Q: What does GGA-PBE give for Pb3SSe2 (space group P-3m1)?
A: The formation enthalpy is -0.6 eV per atom.

When unstrained KTaO3 (cubic perovskite, Pm-3m) is measured, the density is 7.012 g/cm³.
Q: What does GGA-PBEsol give for potassium tantalate (KTaO3) (space group Pm-3m, cubic) (biaxial ε_∥ = +0.8%, (001) plane)?
A: The mass per unit volume is 6.914 g/cc, the average nearest-neighbor distance ⟨d_NN⟩ is 2.166 Å, the shortest O–neighbor distance in the first coordination shell is 1.990 Å, the longest O–X distance (X = first-shell neighbor) is 2.011 Å and the ε_⊥ (normal to the (001) plane) is -0.269 %.

Task: estimate the revTPSS result for CoCu (space group P-6m2).
Answer: DOS near E_F (about ±0.2 eV) 0.737 states/eV per atom, average band velocity magnitude at E_F 4.101 10⁵ m/s, spin polarization near the Fermi level -55.96 % and maximum local spin moment 1.601 μB

Q: What does revPBE give for C40 niobium disilicide (space group P6_422, hexagonal) (+3% [1-100] uniaxial strain)?
A: The DOS near E_F (about ±0.2 eV) is 0.374 states/eV per atom.

Task: estimate the PET-MAD-S 1.6 (machine-learned potential) result for InScN2 (space group C2/m, monoclinic) (biaxial ε_∥ = -1.5%, (001) plane).
Answer: volume per atom 12 Å³/atom

Q: What does r2SCAN+rVV10 give for ZrGeTe (space group P4/nmm, tetragonal) (+1.2% [001] uniaxial strain)?
A: The lowest Γ-point phonon frequency excluding acoustic modes (imaginary reported as negative) is 89.86 cm^-1.

Task: estimate the GGA-PBE result for sodium nitrite (NaNO2) (space group Imm2, orthorhombic) ([010] axis strained by +1.6%, remaining dimensions unchanged).
Answer: CBM effective mass 3.48 m_e

Measurements on Al3GaO6 (alloy, R-3c) find a band gap of 7.88 eV (film, XPS energy-loss onset).
Task: estimate the GGA-PBE result for Al3GaO6 (space group R-3, rhombohedral).
Answer: calculated direct band gap 4.803 eV

In the lab, WS2 (P63/mmc) shows a highest zone-centre phonon of 438 cm⁻¹ (at 300 K, by infrared reflectance, on a pressed pellet).
Task: estimate the LDA result for 2H-tungsten disulfide (remark: without LO-TO splitting).
Answer: highest-frequency Γ mode without LO–TO splitting 442 cm^-1

Q: What does optB86b-vdW give for a sheet of SnS?
A: The ionization energy is 4.7 eV.

In experiments on unstrained CdS (F-43m), the volume is 24.81 Å³/atom (diffraction).
Q: What does PET-MAD-S 1.6+D3(BJ) (machine-learned potential) give for cubic cadmium sulfide (space group F-43m, cubic) (biaxial ε_∥ = -0.75%, (111) plane)?
A: The volume per atom is 25 Å³/atom.

Task: estimate the PBE+D3(BJ) result for ScSbSe2Te (space group R3m) (+0.8% biaxial strain in the (0001) plane).
Answer: volume per atom 27 Å³/atom

Q: What does HSE06@PBE give for a 2D form of Sn3Se4S2?
A: The electron affinity (EA) is 5.0 eV.

Q: What does PET-MAD-S 1.6 (machine-learned potential) give for MoW3Si8 (space group C2/m, monoclinic)?
A: The volume per atom is 13 Å³/atom.

Q: What does WC give for Cd2PbSSe2 (space group P-3m1, trigonal) ((0001) plane strained biaxially by +3.6%, remaining dimensions unchanged)?
A: The lowest Γ-point phonon frequency excluding acoustic modes (imaginary reported as negative) is -44.10 cm^-1.

Q: What does GGA-PBEsol give for Fe2InAgTe4 (space group I-42m, tetragonal) (biaxial ε_∥ = -0.75%, (001) plane)?
A: The DOS near E_F (about ±0.2 eV) is 0.895 states/eV per atom and the mean in-plane stress σ_∥ (positive = tensile) is -0.305 GPa.

Task: estimate the AM05 result for BiFeV (space group F-43m, cubic).
Answer: elastic modulus C44 12.38 GPa, Hill-averaged Poisson ratio 0.410, longitudinal acoustic velocity (polycrystalline average) 4.335 km s⁻¹, polycrystalline shear wave velocity 1.689 km s⁻¹ and Debye temperature Θ_D from the average sound velocity 223.2 K

Experiment gives Gd2O3 (phase not stated) a formation enthalpy of -1816 kJ/mol (from heat of combustion of Gd metal, per Gd atom).
Q: What does MACE-MPA-0 (machine-learned potential) give for hexagonal Gd2O3 (space group P-3m1)?
A: The formation enthalpy is -3.6 eV per atom.

Task: estimate the HSE06@PBE result for a 2D form of MoW2Te2SSe3.
Answer: calculated bandgap 1.9 eV

Q: What does GGA-PBE give for MoCrN2 (space group P3m1, trigonal)?
A: The total magnetic moment per atom is 0.4 μB per atom.

Q: What does GGA-PBE give for cesium lead fluoride (CsPbF3) (space group R3c, rhombohedral)?
A: The calculated bandgap is 3.2 eV.

Task: estimate the PET-OMat-S (machine-learned potential) result for Ti3SiO8 (space group C2/m) (+1.6% biaxial strain in the (001) plane, other dimensions held).
Answer: energy relative to the unstrained structure 8.178 meV/atom and mean in-plane stress σ_∥ (positive = tensile) 7.965 GPa

Experimentally, NaSbO3 (R-3) has a band gap of 3.6 eV (ilmenite).
Q: What does mBJ give for ilmenite sodium antimonate (space group R-3, rhombohedral)?
A: The calculated bandgap is 4.6 eV.

Q: What does LDA give for CuCo7 (space group P4/mmm)?
A: The total magnetic moment per atom is 1.4 μB per atom.

Q: What does Stillinger-Weber (force field) give for Cd2SSe (space group I212121)?
A: The volume per atom is 26 Å³/atom.

Q: What does GGA-PBEsol give for ScRh6C2Te2 (space group Pm)?
A: The mass per unit volume is 9.440 g/cc, the average nearest-neighbor distance ⟨d_NN⟩ is 2.166 Å, the unit-cell parameter a is 7.155 Å, the unit-cell edge length b is 3.323 Å, the cell length c is 7.356 Å and the β (conventional cell) is 108.7 °.

Task: estimate the r²SCAN result for FeBi2LaO6 (space group R3, rhombohedral) (P = 15 GPa) (remark: doubtful).
Answer: CBM effective mass 4.26 m_e

Q: What does GGA-PBE give for Sn2PdAu (space group P-31m, trigonal) (at the lattice parameters of AuCuSn2) (remark: doubtful)?
A: The DOS near E_F (about ±0.4 eV) is 0.397 states/eV per atom.

Q: What does GGA-PBEsol give for HfScH4 (space group R-3m, rhombohedral)?
A: The DOS near E_F (about ±0.2 eV) is 0.214 states/eV per atom.

Q: What does PBE+D3(BJ) give for VMo3S8 (space group Imm2, orthorhombic) (+1% [001] uniaxial strain)?
A: The volume per atom is 17 Å³/atom.

Q: What does GGA-PBEsol give for a 2D form of zirconium ditelluride (ZrTe2) (uniaxial Δa/a_0 = +1% at fixed transverse dimensions, with a the shortest lattice vector)?
A: The workfunction is 4.9 eV.

Q: What does LDA give for Ag2CuSn (space group Pm) (+3.6% uniaxial strain along [010], other dimensions held)?
A: The DOS near E_F (about ±0.2 eV) is 0.295 states/eV per atom.